First-principles data

- cristobalite-type GeO2 [P41212]: PBE0@PBE computed minimum vertical band gap 6.078 eV; vs measured: GeO2 (rutile, P42/mnm): band gap 4.68 eV (10 K, optical absorption)
- β-TaNO [P21/c], (001) surface, 7.7 Å film: PBE0@PBE computed minimum vertical band gap 3.977 eV; vs measured: bulk TaNO (P21/c): smallest direct gap 2.67 eV (powder, optical)
- BaZnPF [P4/nmm]: RPBE computed minimum vertical band gap 0.515 eV
- wurtzite ZnS(10-10) slab, 13.1-Å-thick slab: HSE06@PBE computed minimum vertical band gap 3.421 eV; vs measured: bulk ZnS (2H, P63mc): band gap 3.91 eV (2 K, gap at Gamma)
- ordered WSe1.5S0.5 [Cm], two-dimensional structure, 1-layer slab: HSE06 computed minimum vertical band gap 2.248 eV
- ordered MoSe0.5S1.5 [Cm], two-dimensional structure, thickness of 2 layers: PBE computed minimum vertical band gap 1.551 eV
- B1 BaS: r2SCAN computed minimum vertical band gap 2.654 eV; vs measured: smallest direct gap 3.94 eV (NaCl type, single crystal, 2 K, direct gap at X point)
- Cd2HgSeTe2(11-20) slab [P3m1], 6.7-Å-thick slab: LDA computed minimum vertical band gap 1.119 eV
- BaSrO2, (11-20) film, about 8 Å thick ({110} on the underlying cubic axes), with Ca for the outermost Ba: HSE06@PBE computed minimum vertical band gap 3.308 eV
- orthorhombic InS: HSE06@PBE computed minimum vertical band gap 2.245 eV; vs measured: smallest direct gap 2.58 eV (orthorhombic, single crystal, 10 K, optical absorption)
- ordered CdSe0.5Te0.5(11-20) slab [P3m1], 9.1-Å-thick slab: HSE06 computed minimum vertical band gap 2.233 eV
- CaTe, (110) surface slab, thickness ~9 Å, Cd replacing the outermost Ca atoms: PBE (remark: doubtful: the gap is so narrow that the bands may be crossed or inverted) computed minimum vertical band gap 0.350 eV
- SnGe [F-43m], (110) surface, 6.6 Å film, hydrogen-capped: rev-vdW-DF2 computed minimum vertical band gap 0.894 eV
- orthorhombic perovskite SrZrO3(001) slab [Pnma], 8.6-Å-thick slab: PBE computed minimum vertical band gap 3.535 eV
- MgSnAs2, (11-20) film, about 9 Å thick (on the ordered crystal's own axes), with Bi for the outermost As: HSE06 computed minimum vertical band gap 0.805 eV
- AlTaO4(100) slab [C2/m], 17.4-Å-thick slab: HSE06@PBE computed minimum vertical band gap 5.830 eV